compound  space group  case  measured  functional  remark  result
tetragonal Mg2SSe  P-4m2  -  -  GGA-PBEsol  -  arithmetic mean of the Voigt and Reuss shear moduli 16.48 GPa; modulus of elasticity (Hill average) 44.79 GPa; C11 81.24 GPa; C12 31.18 GPa; C13 46.96 GPa
tetragonal KLaRu2O6  P4/mmm  +1.2% [110]/[001] shear strain  -  AM05  -  density of states within about 0.2 eV of the Fermi energy 0.702 states/eV per atom
As  -  sheet  -  r²SCAN  -  E_vac − E_VBM 4.97 eV
tetragonal Li2ZnO4  I41/amd  -  -  MACE-MPA-0 (machine-learned potential)  doubtful  cell volume per atom 10.8 Å³ per atom
α-quartz SiO2  -  -3% isotropic strain within the (0001) plane  unstrained SiO2 (P3221): highest zone-centre phonon 1157 cm⁻¹ (1.5 K, infrared reflectivity fit)  GGA-PBE  without LO-TO splitting  top zone-centre optical mode 1131 cm^-1
monoclinic InGa3As4  Cm  +0.8% isotropic strain within the (100) plane  -  PBE+D3(BJ)  -  cell volume per atom 25.1 Å³ per atom
SmSI-type HfNCl  -  -  -  r²SCAN+rVV10  -  lowest Γ-point phonon frequency excluding acoustic modes (imaginary reported as negative) 110.2 cm^-1
Al3P2As  Cm  on the lattice of Ga3P2As  -  r²SCAN+D3(BJ)  -  calculated lowest direct bandgap 2.358 eV
rhombohedral MgCdSe2  R3m  ε_biax = +1% in the (10-10) plane, all other strains zero  -  GGA-PBEsol  -  E(ε) − E(0) 1.947 meV per atom; direction-averaged in-plane stress σip (positive for tension) 1.134 GPa
Ta2NbVO10  Pmm2  -  -  PBE0  -  calculated lowest direct bandgap 3.688 eV
Ga2PSb  P-4m2  -2.4% biaxial strain in the (001) plane  -  GGA-PBE  -  E(ε) − E(0) 9.885 meV per atom; direction-averaged in-plane stress σip (positive for tension) -2.613 GPa
tetragonal ZrHfO4  I41/a  -  -  GGA-PBEsol  -  cell volume per atom 10.9 Å³ per atom